{"compound": "SnPdMg", "space_group": "F-43m, #216", "method": "r²SCAN, for the best-conducting or the mean polarisation", "lowest plasmon energy for the most conductive or the average polarisation [eV]": 2.72}
{"compound": "CdMg2Te3", "space_group": "P42/mmc, #131", "method": "HSE06 hybrid DFT", "magnetic moment [μB per atom]": 0.00}
{"compound": "TiPdPb", "space_group": "F-43m", "system": "(210) surface", "method": "r2SCAN meta-GGA", "surface energy per unit area [J/m2]": 1.39}
{"compound": "Co3Ge3Si4", "space_group": "Im-3m, #229", "method": "r2SCAN meta-GGA", "modulus of rigidity (G) [GPa]": 107, "Young's modulus of elasticity [GPa]": 263}
{"compound": "SiS2", "space_group": "I-43m, #217", "method": "r2SCAN meta-GGA", "magnetic moment [μB per atom]": 0.00}
{"compound": "Cu3Mn", "space_group": "P4/mmm, #123", "method": "r2SCAN meta-GGA", "B0 [GPa]": 135}
{"compound": "YOF", "space_group": "Pbca, #61", "method": "r2SCAN meta-GGA", "ΔHf [eV per atom]": -4.20, "lab value": "YOF (R-3m): formation enthalpy = -1235 kJ/mol (powder, 298 K, oxide melt drop solution calorimetry)"}
{"compound": "Sn3In3Li2", "space_group": "P-3m1, #164", "method": "G0W0@r²SCAN", "G0W0 electron lifetime at 2 eV [fs]": 15.5, "G0W0 electron inelastic mean free path at 2 eV [nm]": 7.9, "G0W0 electron inelastic mean free path at 5 eV [nm]": 2.1, "τh at 2 eV (G₀W₀) [fs]": 4.9, "G0W0 hole inelastic mean free path at 2 eV [nm]": 2.1}
{"compound": "Ga3InN4", "space_group": "Pmn21, #31", "system": "(120) surface plane", "method": "r2SCAN meta-GGA", "surface energy per unit area [J/m2]": 1.78}
{"compound": "TiV2O7", "space_group": "Pna21", "method": "r²SCAN+U", "average volume per atom [A^3/atom]": 15.5}
{"compound": "Ti2PoO6", "space_group": "C2/c, #15", "method": "r²SCANh, of the electrons alone, at long wavelengths", "birefringence magnitude": 0.097, "refractive index (RI)": 2.441}
{"compound": "Nb2O3F3", "space_group": "R-3m, #166", "method": "r2SCAN meta-GGA", "√⟨v_F²⟩ [10⁵ m/s]": 4.69, "intraband plasma frequency for a-axis polarisation [eV]": 3.70, "b-axis plasma frequency [eV]": 3.70, "plasma frequency for light polarized along c [eV]": 2.82}
{"compound": "Ba6Pb10Zr5O16S10", "space_group": "I4/mmm", "method": "r2SCAN meta-GGA", "calculated band-gap energy [eV]": 0.92}
{"compound": "BiGeTe3", "space_group": "R-3", "method": "r²SCAN+rVV10", "average volume per atom [A^3/atom]": 33.9}
{"compound": "Th4La3N7", "space_group": "R3, #146", "method": "r²SCAN, for the best-conducting or the mean polarisation", "lowest plasmon energy for the most conductive or the average polarisation [eV]": 1.97}
{"compound": "Cd5Si2As6", "space_group": "P212121, #19", "system": "(110) surface plane", "method": "r²SCAN+rVV10", "remark": "perhaps lowered by a distortion", "surface energy per unit area [J/m2]": 0.46}